Calculated properties

formula	space group	method	remark	calculated band gap [eV]	measured
LiBaAl3N4	I4_1/a	hybrid DFT (HSE06)	-	3.68	-
Mg26AlSbSe26	F-43m	HSEsol	-	1.80	-
Ti4Bi3O2	P4/mmm	DFT (r2SCAN)	-	0.00	-
Ag7RhC32N24	P1	hybrid DFT (HSE06)	-	3.66	-
BaLu2S4	Pnma	hybrid DFT (HSE06)	-	2.59	-
MoTeO6	P2_1/c	r²SCAN+U	-	2.06	-
Pt8Zr33N30	P-1	DFT (r2SCAN)	-	0.00	-
CaBiO2Cl	P2_1/m	hybrid DFT (HSE06)	-	4.60	-
BeGa2SiN4	Pc	hybrid DFT (HSE06)	-	5.02	-
BaZrO3	P63/mmc	hybrid DFT (HSE06)	-	4.64	BaZrO3 (Pm-3m): band gap 4.97 eV (powder, 295 K, diffuse reflectance)
ScCrO3	R3c	hybrid DFT (HSE06)	-	4.62	-
Sn5Sb5O17F3	P1	HSE06+D3	-	2.17	-
Pb3TaF11	Cmcm	hybrid DFT (HSE06)	-	6.44	-
Ca3Al2Te2O12	I41/acd	hybrid DFT (HSE06)	-	4.81	-
Mg2CdZn2S5	Pmm2	hybrid DFT (HSE06)	-	3.16	-
Sr16AuZr7O32	P-1	r²SCAN0	-	3.28	-
MgWMoN4H2	P3m1	hybrid DFT (HSE06)	-	1.41	-
Ho2MgHfO6	P21/c	DFT (r2SCAN)	4f levels left out	5.44	-
(H3O)Cd(HCl)I2Cl	C2/m	hybrid DFT (HSE06)	-	3.42	-
BaCu2Te2	Pnma	HSE06+D3	-	1.15	-
NaCuHfSe3	Pnma	DFT (r2SCAN)	-	0.59	NaCuHfSe3 (P21/m): band gap 1.3 eV (powder, diffuse reflectance)
SrY2Ga2O7	I4/mmm	r²SCAN+rVV10	-	2.14	-
Zr2GeSeS4	R3m	hybrid DFT (HSE06)	-	0.68	-
baddeleyite-type TiO2	P21/c	hybrid DFT (HSE06)	-	3.84	TiO2 (phase not stated): band gap 3.1 eV (298 K)
CsIn2GaTh3Te3	Cm	r²SCAN+rVV10	-	0.00	-
TaW2Co2NiB3	P2_1/c	DFT (LDA)	-	0.00	-
Ba2TiO3(O2)	P2_12_12_1	hybrid DFT (HSE06)	-	5.74	-
Be2Si3CN4	P2_1	hybrid DFT (HSE06)	-	5.08	-
Ca3AsN	Pnma	hybrid DFT (HSE06)	-	1.71	-
Ta2Co3Si	R-3m	DFT (r2SCAN)	-	0.00	-
Tl2HfO3	Pnma	hybrid DFT (HSE06)	-	2.65	-
Ni4Ta7VO24	P1	r²SCAN+U	-	2.13	-